First-principles data

- AgCu9 in P4/mmm: PBEsol D(E) averaged from about 0.2 eV below to about 0.2 eV above E_F 0.296 states/eV per atom
- Sc₄RhInGa₂ in R3̄m, (101̄0) surface, slab thickness = 6.8 Å: PBEsol work function 3.60 eV
- PtV2S6 in C2/m, sheet, 2 layers: PBEsol+DMFT largest paramagnetic-state d-shell local moment at long times 0.084 μB, largest instantaneous d-shell moment m_inst 1.750 μB, mass enhancement factor 1.061
- TlAlMo₂O₈ in P3̄m1, neutral oxygen-site vacancy (2-fold site), calculated in a cell of 36 atoms: r²SCAN calculated largest gap near E_F 2.738 eV, calculated gap between the highest occupied and lowest unoccupied levels 1.486 eV
- HfTaC₂ in P4/nmm: PET-OMat-S (machine-learned potential) G_H 186.0 GPa, Hill Young's modulus E_H 453.4 GPa, single-crystal elastic constant C11 507.8 GPa, single-crystal elastic constant C12 186.6 GPa, single-crystal elastic constant C13 109.9 GPa, single-crystal elastic constant C33 590.7 GPa [observed: HfTaC2 (alloy, Fm-3m): Young's modulus = 523.8 GPa]
- Ag₂HgGeS₃Te in Cm: HSE06 mean atomic volume 25.3 Å³ per atom
- MnCo₂Al₃ in P4/mmm, (110) surface, slab thickness = 6.0 Å: PBEsol net magnetic moment μ 0.50 μ_B/atom
- Hf₂Ge in I4/mcm, substitutional niobium on the hafnium site, 1-in-16 replacement: HSE06 D(E) averaged from about 0.4 eV below to about 0.4 eV above E_F 0.287 states/eV per atom
- SnGe2Se2Te in Cmc21, (010) surface, 9.1 Å film: HSE06 ⟨d_NN⟩ 2.693 Å, geometric slab thickness excluding atomic radii 6.232 Å, shortest interatomic contact 2.448 Å
- BaY3Ru in Pmma, (001) surface, 13.3 Å film: PBEsol surface energy 0.63 J/m²
- GaBPSb in Cm, Ge substituting for P (next to 1 B), 1 in 6: PBEsol D(E) averaged from about 0.4 eV below to about 0.4 eV above E_F 0.119 states/eV per atom
- ZnAlAsS in R3m: HSE06 calculated lowest direct bandgap 2.210 eV